compound; space group; system; theory; bulk modulus [GPa]; measured
aluminum phosphide (AlP); F-43m, cubic; with the lattice vectors of AlAs; PBE+D3(BJ); 50; unstrained AlP (F-43m): bulk modulus = 95 GPa
CaCdSSe; Pmm2, orthorhombic; -; revPBE; 38; -
Zr4Nb2CN5; P-3m1, trigonal; -; MACE-MPA-0 (machine-learned potential); 288; -
cubic cesium calcium chloride; -; -; PET-OMat-S (machine-learned potential); 24; bulk modulus = 25.3 GPa (cubic perovskite, 290 K, high-pressure neutron powder diffraction)
In4GaBi5; I-4m2; -; PET-OMAD-S (machine-learned potential); 36; -
CuAsPCl; P3m1, trigonal; -; PBE+D3(BJ); 49; -
Zn2HfSnO6; R3, rhombohedral; -; SevenNet-0 (machine-learned potential); 173; -
Hg2ZnS3; P3m1, trigonal; with the lattice vectors of Cd2ZnS3; MACE-MPA-0 (machine-learned potential); 59; -
Ba2PbTiO6; Fm-3m, cubic; -; MACE-MPA-0 (machine-learned potential); 131; -
Sc2AlN3; C2/m, monoclinic; -; PET-OMat-S (machine-learned potential); 207; -
Mg3SSe2; P3m1, trigonal; -; PET-MAD-S 1.6+D3(BJ) (machine-learned potential); 52; -
tantalum arsenide (TaAs); I41md, tetragonal; -; r²SCAN; 188; -